RhCe$_{2}$Si$_{3}$ (P6/mmm, No. 191)
functional: DFT-r2SCAN
volume: 21 Å³ per atom
observed: RhCe2Si3 (P-62c): volume = 20.79 Å³/atom (diffraction)

InRh$_{3}$Zr$_{2}$ (P-3m1, No. 164)
functional: DFT-r2SCAN
volume: 17 Å³ per atom

KInAs (C2/m)
functional: r2SCAN+rVV10
volume: 31 Å³ per atom

BaPdZnIn2 (P4/nmm)
functional: DFT-r2SCAN
volume: 25 Å³ per atom

W$_{4}$V$_{5}$Ta (P4/mmm, No. 123)
functional: DFT-r2SCAN
volume: 15 Å³ per atom

Pd$_{8}$Rh (I4/mmm, No. 139)
functional: DFT-r2SCAN
volume: 15 Å³ per atom

Y6OsBr10 (P-1)
functional: r2SCAN+rVV10
volume: 31 Å³ per atom

HgCsAsO$_{4}$ (P2$_{1}$/m, No. 11)
functional: DFT-r2SCAN
volume: 19 Å³ per atom

ZnAgY$_{4}$ (P4/mmm, No. 123)
functional: DFT-r2SCAN
volume: 27 Å³ per atom

Pt$_{9}$Rh$_{2}$Ni (P4/mmm, No. 123)
functional: DFT-r2SCAN
volume: 15 Å³ per atom

V$_{2}$Zn$_{2}$O$_{7}$ (P-1, No. 2)
functional: DFT-r2SCAN
volume: 12 Å³ per atom
observed: V2Zn2O7 (C2/m): volume = 12.71 Å³/atom (diffraction)

Ni$_{2}$ScGe$_{2}$Si (I4/mmm, No. 139)
functional: DFT-r2SCAN
volume: 15 Å³ per atom

W2MoSe2S4 (P3m1)
functional: r2SCAN+rVV10
volume: 19 Å³ per atom

CuCdPdO4 (Imma)
functional: DFT-r2SCAN
volume: 12 Å³ per atom

WZn$_{2}$CuO$_{6}$ (P2$_{1}$/c, No. 14)
functional: DFT-r2SCAN
volume: 11 Å³ per atom

Rh$_{6}$Fe$_{5}$Mg (Immm, No. 71)
functional: DFT-r2SCAN
volume: 14 Å³ per atom

Rh$_{5}$Ti$_{4}$Ca (P4/mmm, No. 123)
functional: DFT-r2SCAN
volume: 16 Å³ per atom

WCuSr$_{2}$O$_{6}$ (C2/m, No. 12)
functional: DFT-r2SCAN
volume: 13 Å³ per atom
observed: WCuSr2O6 (I4/m): volume = 12.40 Å³/atom (diffraction)

KSiBO$_{4}$ (P31c, No. 159)
functional: DFT-r2SCAN
volume: 12 Å³ per atom

C9H4BrNS3 (C2/c)
functional: r2SCAN+rVV10
volume: 14 Å³ per atom

Al$_{3}$Zn$_{2}$Ag$_{3}$ (P-1, No. 2)
functional: DFT-r2SCAN
volume: 16 Å³ per atom

AgNi$_{4}$Mg$_{5}$ (P4/mmm, No. 123)
functional: DFT-r2SCAN
volume: 15 Å³ per atom

WNCl$_{3}$ (P-1, No. 2)
functional: r2SCAN+rVV10
volume: 25 Å³ per atom

Ga$_{3}$ZnIr$_{4}$Sr$_{2}$ (P-4m2, No. 115)
functional: DFT-r2SCAN
volume: 19 Å³ per atom

AlGaV (Cmmm, No. 65)
functional: DFT-r2SCAN
volume: 15 Å³ per atom

CsTl2LaI6 (R3)
functional: r2SCAN+rVV10
volume: 50 Å³ per atom

Ag$_{2}$Pt$_{3}$Pd$_{3}$ (C2/m, No. 12)
functional: DFT-r2SCAN
volume: 16 Å³ per atom

Sn$_{8}$GaAu$_{2}$ (C2/m, No. 12)
functional: DFT-r2SCAN
volume: 26 Å³ per atom

C$_{26}$H$_{27}$NO$_{4}$ (P1, No. 1)
functional: r2SCAN+rVV10
volume: 9 Å³ per atom

IrZr$_{2}$ (I4/mcm, No. 140)
functional: DFT-r2SCAN
volume: 20 Å³ per atom

UFrSe$_{3}$ (Pm-3m, No. 221)
functional: r2SCAN+rVV10
volume: 33 Å³ per atom

C$_{10}$H$_{17}$O$_{2}$PS (C2, No. 5)
functional: r2SCAN+rVV10
volume: 9 Å³ per atom